Computed values

[RPBE] MnAu2Al in Fm-3m, (110) surface, 9.0 Å film (remark: doubtful: it includes the strain energy of another functional's geometry): surface energy σ = 0.77 J/m2
[GGA-PBE] MnP-type nickel monosilicide: volume per atom = 12.3 Å³ per atom; vs lab value: volume 12.15 Å³/atom (diffraction)
[GGA-PBE] FeCoPtNi in P4mm, (110) surface, 3.7 Å film: magnetic moment = 1.53 μ_B/atom
[GGA-PBE] KSbSe2 in P2/c, (001) slab, 18.8 Å slab: average distance from each atom to its closest neighbor = 2.762 Å, vertical distance between the film's topmost and bottommost nuclei = 15.93 Å, shortest interatomic distance d_min = 2.509 Å
[GGA-PBE] HfTiSi4 in F222, Ta substituting for Hf, 1 in 6: substitutional energy = -0.08 eV
[mBJ] O3-type sodium thiochromite, neutral chromium-site vacancy (VCr), calculated in a cell of 28 atoms: total spin magnetic moment of the cell = 15 Bohr magnetons, largest atomic spin magnetic moment = 2.718 Bohr magnetons
[SevenNet-0 (machine-learned potential)] B2 CoFe in Pm-3m, (110) surface, 11.9 Å film: surface energy σ = 1.99 J/m2
[HSE06@PBE] trilithium antimonide (Li3Sb) in P63/mmc, (11-20) slab, 11.4 Å slab: calculated bandgap energy = 1.17 eV; vs lab value: bulk Li3Sb (α, Na3As type, P63/mmc): band gap 1.0 eV (thermal gap, approximate)